Computed values

BiSb3Se2Te4, Sb_Se^0 (next to 1 Bi and 5 Sb) in a sheet, 20 atoms/cell | PBEsol | computed widest band gap in the vicinity of the Fermi level 0.349 eV | computed energy gap between occupied and unoccupied states 0.000 eV
monoclinic Al3GaMgO12Zn5 (Cm) | MACE-MPA-0 (machine-learned potential) | volume per atom 11 Å³/atom
TaNb2C3 (I4/mmm), (001) surface, 6.7 Å film | r²SCAN | computed bandgap energy 0.0 eV
GdFeO3-type barium zirconium trisulfide(001), slab thickness = 3.5 Å | PBE | mean distance to the closest neighbouring atom 2.580 angstrom | slab thickness d between the centres of the outermost atoms 2.188 angstrom | min. internuclear distance 2.421 angstrom
Pb3Cd2Te5 (C2/m), (100) surface, 6.4 Å film | PBEsol | mean distance to the closest neighbouring atom 2.870 angstrom | slab thickness d between the centres of the outermost atoms 5.305 angstrom | min. internuclear distance 2.695 angstrom
L12 Fe3Pd (Pm-3m) | SevenNet-l3i5 (machine-learned potential) | volume per atom 13 Å³/atom; vs measured: volume = 13.91 Å³/atom (diffraction)
orthorhombic AgTeTl(010) (Pnma), slab thickness = 4.8 Å | LDA | conduction band minimum below the vacuum level 3.5 eV
GaAs (gallium(III) arsenide), (110) surface plane, slab thickness = 10.2 Å | PBE | E_vac − E_VBM 4.9 eV; vs measured: ionisation energy = 5.4 eV (single crystal, (110) face, cleaved surface, photoelectric yield spectra)